Computed values

Task: estimate the DFT (LDA) result for a 2D slab of orthorhombic O4Sn3Zn (Pmm2, no. 25) (2-layer slab) (remark: doubtful).
Answer: VBM depth below vacuum 4.32 eV

Q: What does DFT-PBE give for the (001) surface of rock-salt SrO (Fm-3m) (15.6 Å film)?
A: The VBM depth below vacuum is 3.58 eV.

Q: What does DFT (LDA) give for a (001) slab of orthorhombic CdCl2 (cadmium chloride) (Pnnm, no. 58) (t_film = 5.8 Å)?
A: The VBM depth below vacuum is 7.51 eV.

Q: What does PBE+D4 give for the (11-20) rhombohedral AsB2Sb surface (R3m, no. 160) (t_film = 3.5 Å)?
A: The VBM depth below vacuum is 4.95 eV.

Q: What does DFT (LDA) give for the (11-20) rhombohedral ordered In0.5Ga0.5P0.5As0.5 surface (R3m, no. 160) (t_film = 6.2 Å)?
A: The VBM depth below vacuum is 5.24 eV.

Task: estimate the HSE06@PBE result for the (110) zinc-blende cadmium selenide surface (F-43m, no. 216) (t_film = 12.9 Å).
Answer: VBM depth below vacuum 6.23 eV
As measured, CdSe (phase not stated) has an ionisation energy of 6.62 eV (single crystal, (110) face, 1x1 surface).

Task: estimate the DFT-PBEsol result for a (110)-cut slab of GaP (gallium phosphide) (roughly 10 angstroms thick).
Answer: VBM depth below vacuum 5.33 eV

Task: estimate the DFT-PBE result for the (010) surface of GeSi2N4 (P21/m) (6.0 Å film).
Answer: VBM depth below vacuum 6.15 eV

Q: What does DFT-PBE give for the (100) surface of Sr2NiWO6 (I4/m) (11.2 Å film) (remark: not the ground state)?
A: The VBM depth below vacuum is 4.80 eV.

Task: estimate the DFT-r2SCAN result for the (11-20) trigonal ordered Sc0.5In0.5N surface (P3m1, no. 156) (t_film = 7.1 Å).
Answer: VBM depth below vacuum 4.69 eV

Q: What does DFT-PBE give for the (001) NaCl-type thallium iodide surface (t_film = 14.2 Å)?
A: The VBM depth below vacuum is 5.36 eV.
As measured, TlI (Cmcm) has an ionisation energy of 5.6 eV (photoelectric emission).

Task: estimate the DFT-PBE result for the (11-20) rhombohedral BInP2 surface (R3m, no. 160) (t_film = 7.3 Å).
Answer: VBM depth below vacuum 4.88 eV

Task: estimate the DFT-PBE result for the (110) MgAgAs-type LuNiSb surface (t_film = 4.4 Å).
Answer: VBM depth below vacuum 3.35 eV

Q: What does WC give for a 2D slab of AsScSeTe2 (remark: doubtful)?
A: The VBM depth below vacuum is 5.70 eV.

Q: What does DFT (LDA) give for the (010) orthorhombic Cd2STe2Zn surface (Imm2, no. 44) (t_film = 6.5 Å)?
A: The VBM depth below vacuum is 5.19 eV.

Q: What does DFT-PBE give for the (100) orthorhombic AlCuH4 surface (Cmmm, no. 65) (t_film = 5.9 Å)?
A: The VBM depth below vacuum is 4.72 eV.

Task: estimate the DFT-PBE result for the (100) monoclinic ordered Hf0.5Ti0.5O2 surface (P21, no. 4) (t_film = 9.9 Å).
Answer: VBM depth below vacuum 7.29 eV

Task: estimate the DFT-PBEsol result for the (110) zinc-blende Sn0.5Ge0.5 surface (hydrogen-terminated film, 8.6 Å thick).
Answer: VBM depth below vacuum 4.47 eV

Q: What does DFT-PBE give for a 2D slab of hexagonal HfS2 (hafnium disulfide) (P63mc, no. 186) (thickness 1 layer)?
A: The VBM depth below vacuum is 6.54 eV.

Q: What does optB86b-vdW give for a (0001) slab of rhombohedral Al2S3 (aluminum sulfide) (R-3c, no. 167) (t_film = 10.9 Å)?
A: The VBM depth below vacuum is 7.13 eV.

Q: What does DFT-PBEsol give for a (110) slab of cubic ZnO (zinc oxide) (F-43m, no. 216) (t_film = 9.7 Å)?
A: The VBM depth below vacuum is 6.03 eV.
In experiments on ZnO (P63mc), the ionisation energy is 7.92 eV.

Q: What does rSCAN give for a 2D slab of ordered Ge0.5Sn0.5I2?
A: The VBM depth below vacuum is 6.07 eV.

Task: estimate the DFT (LDA) result for the (10-10) wurtzite cadmium oxide surface (t_film = 15.5 Å).
Answer: VBM depth below vacuum 5.89 eV

Task: estimate the DFT-r2SCAN result for the (11-20) surface of Ge5C (P3m1) (7.5 Å film).
Answer: VBM depth below vacuum 4.70 eV

Task: estimate the DFT-PBEsol result for a (010)-cut slab of MgO3Zn2 (~15 Å thick ({110} of the parent cubic lattice), outermost Zn replaced by Cd).
Answer: VBM depth below vacuum 5.39 eV

Task: estimate the optB88-vdW result for a 2D slab of orthorhombic ordered W0.5Mo0.5Se2 (Pmma, no. 51) (3-layer slab).
Answer: VBM depth below vacuum 5.09 eV

Task: estimate the DFT-PBEsol result for the (010) monoclinic ordered Sn0.5Ge0.5Se0.5Te0.5 surface (Cm, no. 8) (t_film = 8.4 Å).
Answer: VBM depth below vacuum 4.53 eV

Q: What does WC give for a (0001) slab of rhombohedral Y2O3 (yttrium oxide) (R-3c, no. 167) (t_film = 5.0 Å)?
A: The VBM depth below vacuum is 3.25 eV.

Q: What does DFT-HSE06 give for the (11-20) trigonal ordered Sc0.5Ga0.5N surface (P3m1, no. 156) (t_film = 8.5 Å)?
A: The VBM depth below vacuum is 5.00 eV.

Task: estimate the DFT (LDA) result for the (100) surface of Mg3Zn2O5 (C2/m) (17.3 Å film).
Answer: VBM depth below vacuum 4.25 eV

Q: What does DFT (LDA) give for a 2D slab of orthorhombic Sb2Se3 (antimony selenide) (Pnma, no. 62) (thickness 1 layer)?
A: The VBM depth below vacuum is 5.21 eV.
Measurements on Sb2Se3 (orthorhombic, Pbnm setting, Pnma) find an ionisation energy of 5.13 eV ((100) face, XPS valence band edge and secondary electron cut-off).

Task: estimate the DFT-PBEsol result for the (010) m-hafnium oxide surface (t_film = 5.2 Å).
Answer: VBM depth below vacuum 3.89 eV